compound, space group, system, functional, remark, result, lab value
Au₄PdYb, "F4̄3m, cubic", -, hybrid DFT (HSE06), -, average volume per atom 19.6 Å³ per atom, -
Bi₂BaSe₄, "R3̄m, rhombohedral", in the BaBi₂S₄ lattice, hybrid DFT (HSE06), -, calculated energy gap 1.02 eV, -
strontium selenide (SrSe), "P6₃/mmc, hexagonal", -, PET-OMAD-S (machine-learned potential), -, elastic constant C44 28.86 GPa; VRH Poisson's ratio 0.244; polycrystalline longitudinal elastic wave velocity vl 4.156 km s⁻¹; S-wave velocity of the polycrystalline material 2.418 km s⁻¹; Debye temperature from elastic wave velocities 256.6 K, -
Mn₂Ge₂STe₃, "R3m, rhombohedral", -, optB88-vdW, not the ground state; doubtful: it includes the strain energy of another functional's geometry, ΔHf -0.11 eV/atom, -
iron chromium sulfide (FeCr₂S₄), "C2/m, monoclinic", under biaxial strain of -2.4% in the (001) plane, DFT (r2SCAN), -, "near-Fermi-level density of states (DOS, window half-width ≈ 0.2 eV) 0.533 states/eV per atom; E_strained − E_unstrained 14.10 meV per atom; average of the two in-plane principal stresses (tension taken as positive) -7.367 GPa", -
CdNa₂S₂, "P3m1, trigonal", -, SOGGA, -, conduction-band effective mass 0.15 mₑ, -
cubic perovskite barium zirconate, -, +2% axial strain along [001] at fixed cross-section, DFT-LDA, -, "relative permittivity εr (electronic contribution, averaged over directions) 4.924; static refractive index n(0) averaged over directions 2.219; linear birefringence (e-ray index minus o-ray index) -0.007", unstrained BaZrO3 (Pm-3m): electronic permittivity 4
Sr₃Ba₃O₂S₄, "Cm, monoclinic", -, BEEF-vdW, -, average volume per atom 27.2 Å³ per atom, -
GeSi₅, "Imm2, orthorhombic", under 6 GPa pressure, DFT (r2SCAN), -, calculated minimum direct energy gap 1.171 eV, -
RhRu₂, "P6₃/mmc, hexagonal", -, DFT (r2SCAN), -, "near-Fermi-level density of states (DOS, window half-width ≈ 0.2 eV) 0.962 states/eV per atom; isotropically averaged Drude plasma energy 7.857 eV; free-carrier plasma energy in the ab plane 8.047 eV; c-axis unscreened plasma energy 7.461 eV; direction-averaged resistivity scaling figure of merit (ρ0λ) 4.883 10⁻¹⁶ Ω m²; (ρλ)_ab 4.717 10⁻¹⁶ Ω m²", -
Ni, Pm-3n, -, EAM (force field), -, frequency of the lowest Γ-point optical mode (negative values denote imaginary frequencies) 100.3 cm-1, -
SnAl₂ZnN₄, "I4̄, tetragonal", -, hybrid DFT (HSE06), -, ΔHf -0.73 eV/atom, -
InRu₃Mg₂, "Cmmm, orthorhombic", -, PBEsol+DMFT, -, maximum long-time d-shell magnetic moment in the paramagnetic phase 0.416 Bohr magnetons; largest instantaneous d-electron local moment 1.496 Bohr magnetons; mass enhancement factor 1.450, -
ScPd2Ga, P63/mmc, -, DFT (r2SCAN), -, lattice constant a 4.273 angstrom; unit cell dimension c 8.582 angstrom; theoretical density 8.014 g/cm^3; mean distance to the closest neighbouring atom 2.641 angstrom, -
scheelite lanthanum niobate, -, +3% axial strain along [001] at fixed cross-section, r2SCAN+SOC, -, E_strained − E_unstrained 6.258 meV per atom; axial stress under uniaxial loading (tensile positive) 4.597 GPa, -
NaCl-type hafnium carbide, -, under biaxial strain of +3% in the (111) plane, hybrid DFT (HSE06), -, "near-Fermi-level density of states (DOS, window half-width ≈ 0.2 eV) 0.106 states/eV per atom; E_strained − E_unstrained 37.65 meV per atom; average of the two in-plane principal stresses (tension taken as positive) 15.46 GPa", -
α-SnS, Pnma, at 4 GPa, r2SCAN+rVV10, -, average volume per atom 22.4 Å³ per atom, SnS (Pnma) at ambient pressure: volume 24.31 Å³/atom (diffraction)
spinel V₂MgO₄, -, under biaxial strain of +2% in the (001) plane, DFT (PBEsol), not the ground state, calculated energy gap 0.00 eV, -
InGaPSb, P3m1, +2.25% shear strain between [0001] and [1-100], DFT (r2SCAN), -, calculated energy gap 0.29 eV, -
VCa₅O₆, "C2/m, monoclinic", -, r2SCAN+D3(BJ), not the ground state, net magnetic moment μ 0.25 μB per atom, -
L12 Ir₃Sc, -, -, hybrid DFT (HSE06), -, average volume per atom 15.0 Å³ per atom, -
Al₄As₃Sb, "Pmm2, orthorhombic", -, PBEsol+D3(BJ), -, calculated energy gap 0.74 eV, -
NiLi₂O₂, "R3̄m, rhombohedral", -, DFT (r2SCAN), -, ΔHf -1.57 eV/atom, -
PbAg₂SiTe₄, "I4̄2m, tetragonal", -, hybrid DFT (HSE06), -, average volume per atom 33.9 Å³ per atom, -
Be₂MgSeS₂, "Cc, monoclinic", -, PET-OMat-S (machine-learned potential), -, ΔHf -1.06 eV/atom, -
PbB₂Se₃S, "C2, monoclinic", -, DFT (r2SCAN), doubtful, conduction-band effective mass 0.82 mₑ, -
ZrTi2Ag3Zn3In3, Cmm2, -, PBEsol+DMFT, -, maximum long-time d-shell magnetic moment in the paramagnetic phase 0.421 Bohr magnetons; largest instantaneous d-electron local moment 1.727 Bohr magnetons; mass enhancement factor 1.296, -
Pd₄NbTi, "Pmmm, orthorhombic", -, DFT-LDA, -, "near-Fermi-level density of states (DOS, window half-width ≈ 0.2 eV) 0.730 states/eV per atom", -
TaRuAs, F-43m, "+3% biaxial strain in the (111) plane, other dimensions held", evGW0@r2SCAN, -, calculated energy gap 0.43 eV, -
zirconium monoarsenide (ZrAs), "P6₃/mmc, hexagonal", NiAs-type starting geometry, DFT (PBEsol), -, average volume per atom 20.3 Å³ per atom, -
W2S3O3, C2/m, -, HSEsol, -, average volume per atom 20.6 Å³ per atom, -
L12 Pd₃Cr, -, -, BLYP, not the ground state, "near-Fermi-level density of states (DOS, window half-width ≈ 0.2 eV) 1.608 states/eV per atom; average vF 2.386 10⁵ m/s; spin polarization near EF 51.36 %; highest spin magnetic moment among all atomic sites 3.112 Bohr magnetons", -